GaC4N2H4I3 (P-1): theory against experiment

### Volume
| source | value | notes |
|---|---|---|
| r2SCAN+D4 | 19.64 Å³/atom | calculated |
| LDA | 17.91 Å³/atom | calculated |
| r2SCAN+D3(BJ) | 19.48 Å³/atom | calculated |
| r2SCAN+rVV10 | 19.14 Å³/atom | calculated |
| PET-MAD-S 1.6+D3(BJ) (machine-learned potential) | 19.36 Å³/atom | calculated |
| rVV10 | 19.14 Å³/atom | calculated |
| lab | 19.56 Å³/atom | 123 K, diffraction |